Simulation summary

| compound | space group | case | lab value | theory | remark | result |
|---|---|---|---|---|---|---|
| Mg6TeS5 | Cm | - | - | r2SCAN+D4 | doubtful: it includes the strain energy of another functional's geometry | enthalpy of mixing ΔH_mix from the F-43m end members MgTe and MgS 24.66 meV/atom |
| NbV3O10 | P1 | - | - | HSE06 | - | transverse wave speed c_T in a polycrystalline solid 1.838 km/s; θ_D^el 228.4 K |
| Hg2Zn3SSe4 | R3m | (11-20)-plane biaxial strain: +2.4% | - | PET-OMAD-S (machine-learned potential) | without LO-TO splitting | ω_max(Γ) 291 1/cm |
| MgGa2Se2Te2 | C2 | (100)-plane biaxial strain: +2% | - | vdW-DF-cx | - | theoretical E_g 1.4 eV |
| MnGaSi | I4/mmm | (001)-plane biaxial strain: -2% | - | GGA-PBEsol | - | theoretical E_g 0.0 eV |
| Ga4AlPAs4 | R3m | (0001)-plane biaxial strain: -0.75% | - | HSEsol | - | theoretical min. direct gap 1.562 eV |
| CrSi2 (chromium disilicide) | Fddd | +3% biaxial strain parallel to (001), zero out-of-plane strain | unstrained CrSi2 (P6222): smallest direct gap 0.67 eV (optical absorption) | HSE06 | - | theoretical min. direct gap 0.976 eV; strain energy E_s 29.82 meV/atom; avg. in-plane stress (+ = tension) 12.79 GPa |
| Co5Ge | P2/m | - | - | r²SCAN | - | density of states N(E) averaged over approximately E_F ± 0.4 eV 0.714 states/eV per atom; spin polarization around the Fermi energy -53.21 %; largest local spin magnetic moment μ_spin 1.795 μ_B |
| AgInGeTe2S2 | C2 | - | - | r²SCAN | - | atomic volume 29 Å³ per atom |
| AgHg2InTe4 | I-42m | - | - | MS0 | - | enthalpy of formation -0.3 eV per atom |
| MoRu3 | Pmmn | - | - | MS-PBEl | doubtful: it includes the strain energy of another functional's geometry | ΔE relative to P63/mmc 19.98 meV/atom |
| Cd2Hg2SeTe3 | P3m1 | - | - | MACE-MPA-0 (machine-learned potential) | - | C44 10.41 GPa; isotropic Poisson ratio (VRH) 0.343; aggregate compressional wave velocity V_P 2.828 km/s; transverse wave speed c_T in a polycrystalline solid 1.383 km/s; θ_D^el 140.8 K |
| MgSiO3 post-perovskite | Cmcm | -1% uniaxial strain along [010] | unstrained MgSiO3 (Pbca): volume 10.39 Å³/atom (diffraction) | SCAN+rVV10 | - | atomic volume 8 Å³ per atom |
| MgSc3N | Pm-3m | - | - | HSE06 | - | enthalpy of formation -0.9 eV per atom |
| MgMoO4 (magnesium molybdate) | Cmcm | - | MgMoO4 (C2/m): formation enthalpy -2.419 eV/atom (298 K, Kubaschewski's thermochemical tables) | LDA | doubtful: it includes the strain energy of another functional's geometry | enthalpy of formation -2.6 eV per atom |
| NbSiBi | P4/nmm | - | - | optB88-vdW | - | atomic volume 21 Å³ per atom |